Calculated properties

| formula | symmetry | case | functional | remark | result | experimental value |
|---|---|---|---|---|---|---|
| HfSeTe | P3m1 | +3% biaxial strain in the (0001) plane | SCAN+rVV10 | - | strain energy Es 14.74 meV atom⁻¹; avg. in-plane stress (+ = tension) 2.992 GPa | - |
| triclinic As₂SnSe₅ | P1 | - | optB88-vdW | doubtful: it includes the strain energy of another functional's geometry | E_form -0.11 eV per atom | - |
| trigonal YScInN₃ | P3m1 | -3% isotropic strain within the (0001) plane | PBEsol on HSE06 bands+SOC | - | μn (directional avg., T = 300 K) 243.2 cm2/V·s; mean mobility of electrons parallel to the strained plane at T = 300 K 259.0 cm2/V·s; out-of-plane electron mobility at 300 K under in-plane strain 211.4 cm2/V·s; p-type carrier mobility at 300 K (orientational average) 200.9 cm2/V·s; hole mobility at 300 K averaged over directions in the strained plane 253.4 cm2/V·s; hole drift mobility perpendicular to the plane of strain (T = 300 K) 95.92 cm2/V·s | - |
| SrCaZnBiAs | Cmc21 | - | PBEsol+D3(BJ) | doubtful: it includes the strain energy of another functional's geometry | formation energy referenced to the Cmc21 phases of SrCaZnAs₂ and SrCaZnBi₂ -2.232 meV atom⁻¹ | - |
| orthorhombic MnCoPtNi | Pmmm | -1.5% isotropic strain within the (001) plane | HSE06 | - | magnetic moment 1.88 μB/atom | - |
| rhombohedral PtPdCoNi₃ | R3m | - | PBEsol | - | VRH Poisson's ratio 0.331; longitudinal acoustic velocity (polycrystalline average) 5.271 km s⁻¹; transverse elastic wave velocity in the polycrystal 2.651 km s⁻¹; ΘD (elastic) 387.1 K | - |
| Cd4S3Se | I4/mmm | - | LAK | - | calculated band gap 0.76 eV | - |
| Ge2Si | P3m1 | -0.75% biaxial strain in the (0001) plane | GLLB-SC | - | calculated band gap 0.79 eV | - |
| monoclinic FeC₂N₂Se₂ | C2/m | - | r2SCAN+rVV10 | not the ground state | volume per atom 18.1 Å3/atom | - |
| tetragonal ordered Ca₀.₈Ba₀.₂Te | I4/mmm | same cell size and shape as Ca₄PbTe₅ | r²SCAN | without LO-TO splitting | ω_max(Γ) 203 1/cm | - |
| Pb3SSeTe | I4mm | - | PBEsol | - | volume per atom 29.4 Å3/atom | - |
| rhombohedral AlB | R3̄m | - | PET-OMAD-S (machine-learned potential) | - | C44 40.19 GPa; VRH Poisson's ratio 0.239; longitudinal acoustic velocity (polycrystalline average) 9.199 km s⁻¹; transverse elastic wave velocity in the polycrystal 5.385 km s⁻¹; ΘD (elastic) 808.2 K | - |
| monoclinic Hf₂ZrTi₃N₆ | C2/m | -1.6% uniaxial deformation along [100] | HSE03+SOC | - | DOS near EF (about ±0.4 eV) 0.328 states/eV per atom; strain energy Es 3.388 meV atom⁻¹; longitudinal stress in uniaxial tension (+) or compression (−) -6.744 GPa | - |
| CdI2-type SiS2 | P-3m1 | at 1.5 GPa | HSE06+D3(BJ) | - | calculated smallest valence-to-conduction band gap at the same k-point 2.877 eV | - |
| MgMoN2 | P63/mmc | +2.4% biaxial strain in the (11-20) plane | HSE06 | - | calculated band gap 1.35 eV | - |
| trigonal Ge₂ZnS₂Te | P3m1 | - | HSEsol+SOC | - | volume per atom 22.6 Å3/atom | - |
| 4H-tin(IV) sulfide | - | strained +5.4% in shear between [0001] and [11̄00] | GW (G0W0@r2SCAN) | - | calculated band gap 2.48 eV | unstrained SnS2 (4-layer polytype, P63mc): band gap 2.22 eV (optical absorption) |
| trigonal ZrN₂O₆F₂ | P3̄m1 | - | PBEsol | doubtful: it includes the strain energy of another functional's geometry | E_form -1.06 eV per atom | - |
| hexagonal TaZrVN₃ | P6̄ | - | SevenNet-0 (machine-learned potential) | - | lowest ω_opt(Γ) (< 0 if imaginary) 91.86 1/cm | - |
| tetragonal ordered Ga₀.₆Al₀.₄N | I4̄m2 | pressure: 6 GPa | PBEsol | - | volume per atom 10.7 Å3/atom | - |
| CaCdAsCl | R-3m | - | PET-OMAD-S+D3(BJ) (machine-learned potential) | - | volume per atom 22.9 Å3/atom | - |
| Sn4Ge7Si | P3m1 | -3% biaxial strain in the (0001) plane, other dimensions held | MACE-MPA-0 (machine-learned potential) | - | lowest ω_opt(Γ) (< 0 if imaginary) 29.24 1/cm | - |
| monoclinic InAl₂N₃ | Cc | - | r²SCAN | - | average In-site bond length (4 nearest neighbors) 2.147 Å | - |
| orthorhombic Au₂SiS₃ | Cmc2₁ | - | HISS | - | calculated band gap 2.25 eV | - |